{"formula": "rock-salt ZrN", "sg": "Fm-3m", "xc": "AM05", "C44 [GPa]": 124.8, "expt.": "C44 = 138 GPa (295 K, neutron scattering)"}
{"formula": "TlBiTeSe", "sg": "C2/m, no. 12", "xc": "MACE-MPA-0 (machine-learned potential)", "G_VRH [GPa]": 14.71, "Young's modulus (Voigt–Reuss–Hill average) [GPa]": 37.74}
{"formula": "GeSi5", "sg": "Cm, no. 8", "case": "(001) plane strained biaxially by -1.2%", "xc": "r²SCAN", "theoretical energy band gap [eV]": 0.55}
{"formula": "K2PbF4", "sg": "I4/mmm", "xc": "SCAN", "theoretical energy band gap [eV]": 3.75}
{"formula": "ReTcO6", "sg": "P4/mmm, no. 123", "xc": "GGA-PBEsol", "mean atomic volume [Å^3/atom]": 13.1}
{"formula": "CdMg3STe3", "sg": "Pmm2, no. 25", "xc": "r2SCAN+rVV10", "mh* (harmonic average over directions) [m_e]": 0.566}
{"formula": "Ta7NbC2N2", "sg": "Pm, no. 6", "case": "(010) plane strained biaxially by -1.2%", "xc": "r²SCAN", "first-shell C bond distance (max.) [angstrom]": 2.181, "strain perpendicular to the (010) plane [%]": 0.900}
{"formula": "MgAl2HfO6", "sg": "I-42m, no. 121", "xc": "MACE-MPA-0 (machine-learned potential)", "formation enthalpy [eV per atom]": -3.00}
{"formula": "cadmium diphosphide", "sg": "P21/c, no. 14", "xc": "PBE+D3", "mh* (harmonic average over directions) [m_e]": 0.350}
{"formula": "Sr2TiSnO6", "sg": "P4/mmm, no. 123", "xc": "MACE-MPA-0 (machine-learned potential)", "formation enthalpy [eV per atom]": -2.81}
{"formula": "HfWS5", "sg": "I4mm", "xc": "PET-OMAD-S (machine-learned potential)", "mean atomic volume [Å^3/atom]": 33.9}
{"formula": "CuAl3", "sg": "P4/mmm, no. 123", "xc": "r²SCAN", "electronic density of states near the Fermi level (within about 0.2 eV) [states/eV per atom]": 0.282, "mean Fermi speed [10⁵ m/s]": 11.48}
{"formula": "MnPtP", "sg": "F-43m, no. 216", "xc": "r²SCAN", "mean atomic volume [Å^3/atom]": 16.6}
{"formula": "Ca5Bi3", "sg": "P63/mcm, no. 193", "xc": "revTPSS", "remark": "doubtful: it includes the strain energy of another functional's geometry", "formation enthalpy [eV per atom]": -0.92}
{"formula": "Fe5W3", "sg": "Im-3m, no. 229", "xc": "GGA-PBE", "magnetic moment [μB per atom]": 1.12}
{"formula": "Fe2SSe", "sg": "P4mm, no. 99", "xc": "rVV10", "remark": "doubtful", "mean atomic volume [Å^3/atom]": 17.5}
{"formula": "Sn2SiGeO8", "sg": "Pmmm, no. 47", "xc": "PBE0@PBE", "theoretical lowest direct bandgap [eV]": 3.627}
{"formula": "InGaS2", "case": "2D slab, uniaxially strained in-plane by +1.5%, normal to a shortest lattice vector", "xc": "PBE0@PBE", "theoretical energy band gap [eV]": 3.43}
{"formula": "GeC3O8", "sg": "C2", "xc": "HSE06@PBE", "theoretical energy band gap [eV]": 6.03}
{"formula": "iron diboride", "sg": "Pnma, no. 62", "case": "(010) plane strained biaxially by -2%", "xc": "GGA-PBEsol", "strain energy per atom [meV per atom]": 13.21, "mean in-plane stress σ∥ (positive = tensile) [GPa]": -15.37}
{"formula": "ScH3O3", "sg": "P63/m, no. 176", "xc": "GGA-PBEsol", "mean atomic volume [Å^3/atom]": 7.5}
{"formula": "LaPbAlTiO6", "sg": "P42/mmc, no. 131", "xc": "GGA-PBEsol", "formation enthalpy [eV per atom]": -2.90}
{"formula": "VW2MoS8", "sg": "P3m1, no. 156", "xc": "DFT-LDA", "magnetic moment [μB per atom]": 0.00}
{"formula": "wurtzite indium(III) phosphide", "sg": "P63mc, no. 186", "xc": "GGA-PBE", "mean atomic volume [Å^3/atom]": 26.3, "expt.": "InP (F-43m): volume = 25.41 Å³/atom (diffraction)"}
{"formula": "In5P4Sb", "sg": "R3m", "case": "-3% biaxial strain in the (0001) plane, other dimensions held", "xc": "GFN1-xTB (tight binding)", "strain energy per atom [meV per atom]": 23.88, "mean in-plane stress σ∥ (positive = tensile) [GPa]": -4.891}
{"formula": "CsCl-type ruthenium monoaluminide", "case": "(001) plane strained biaxially by +1.2%", "xc": "r²SCAN", "mean atomic volume [Å^3/atom]": 13.4, "expt.": "unstrained RuAl (Pm-3m): volume = 13.39 Å³/atom (diffraction)"}
{"formula": "HfSn2S6", "sg": "C2/m, no. 12", "xc": "PBE+D3(BJ)", "mean atomic volume [Å^3/atom]": 22.4}
{"formula": "InGaO3", "sg": "R32, no. 155", "case": "using the InAlO3 cell parameters", "xc": "HSEsol", "theoretical energy band gap [eV]": 3.74, "expt.": "unstrained InGaO3 (β-Ga2O3 type, C2/m): band gap = 3.3 eV (approximate)"}
{"formula": "Cu2KSe2", "sg": "I4/mmm, no. 139", "xc": "BLYP", "remark": "doubtful: it relaxed to a cell whose proportions differ from the given one's by over 8%", "mean atomic volume [Å^3/atom]": 24.0, "expt.": "Cu2KSe2 (Fmmm): volume = 21.91 Å³/atom (diffraction)"}
{"formula": "K2BaGeO4", "sg": "C2, no. 5", "case": "using the K2PbGeO4 cell parameters", "xc": "HSE", "theoretical energy band gap [eV]": 4.46}
{"formula": "CdAs", "sg": "Pbca", "case": "+1.6% biaxial strain in the (001) plane", "xc": "GGA-PBEsol", "mean atomic volume [Å^3/atom]": 23.8}
{"formula": "tetragonal strontium zirconium oxide", "sg": "I4/mcm, no. 140", "xc": "WC", "theoretical energy band gap [eV]": 3.59}